DFT results

crystal; symmetry; case; expt.; method; remark; result
InAl3As4; #8; (0 1 0) surface plane, 6.1 Å film; -; PBE; -; electron affinity χ 4.79 eV
R8 Ge; -; (11-20) surface plane, 17.5 Å film, hydrogen-capped; -; LDA; -; E_vac − EF 4.40 eV
Na2TaNbO6; #146; N substituting for O (site 1 of 2), 1 in 18; -; PBE; -; "lattice parameter a 5.559 Å; unit-cell edge length c 13.87 Å; average of the 2 shortest interatomic distances from the doping site 2.027 Å; relative change in mean atomic volume 0.798 %"
SnSSe; #11; -; SnSSe (alloy, P-3m1): band gap = 1.59 eV (nanostructure, diffuse reflectance); HSE06@PBE; -; calculated band-gap energy 1.43 eV
Ag2AlGaSe2Te2; #5; -; -; PBEsol; -; volume per atom 26.9 Å3/atom
HfTe2; P-3m1; Ti substituting for Hf, 1 in 9; -; PBE+D3(BJ); -; "lattice parameter a 3.858 Å; unit-cell edge length c 6.540 Å; average of the 6 shortest interatomic distances from the doping site 2.798 Å; relative change in mean atomic volume -1.349 %"
Ga7PAs4Sb2; Cm; neutral As-on-Ga antisite (site 5 of 7), 42-atom cell; -; r²SCAN; -; "average displacement of first-nearest-neighbor atoms away from the defect site 0.131 Å; largest displacement of a host atom 0.155 Å"
ScGa2AlO6; #146; Zn substituting for Ga (site 2 of 2), 1 in 8; -; PET-OMat-S (machine-learned potential); -; substitution energy 2.16 eV
scheelite-type ZrGeO4; -; -; volume = 10.41 Å³/atom (diffraction); PBEsol; -; volume per atom 10.4 Å3/atom
WMoSe4; #59; 2D sheet, 1 layer; bulk WMoSe4 (alloy, P63/mmc): smallest direct gap = 1.56 eV (optical absorption at room temperature); rev-vdW-DF2; -; calculated smallest direct gap 1.504 eV
GaAlN2; #160; (11-20) surface plane, 6.3 Å film; -; PBEsol; -; ionization potential 5.81 eV
CaBe2CS; P3m1; -; -; WC; -; direction-averaged hole mass mh (harmonic mean) 0.482 m0
HfSn2GeO8; #47; -; -; PBE; -; direction-averaged hole mass mh (harmonic mean) 1.815 m0
Mo3B2; #127; -; -; r2SCAN+SOC; -; density of states within about 0.4 eV of the Fermi energy 0.486 states/eV per atom
SnBiSbTe4; #160; 2D sheet, 1 layer; -; LDA; -; ionization potential 5.26 eV
GaAlAsSb; #156; neutral As-on-Sb antisite, 36-atom cell, from the pure elements; -; PBE; doubtful: it includes the strain energy of another functional's geometry; defect formation energy -0.69 eV